Benchmark for YCuPb (P63mc)

Lattice constant c: calculated: r2SCAN 7.404 Å | lab: 7.333 Å (X-ray powder diffraction)
Lattice constant a: calculated: r2SCAN 4.578 Å | lab: 4.559 Å (X-ray powder diffraction)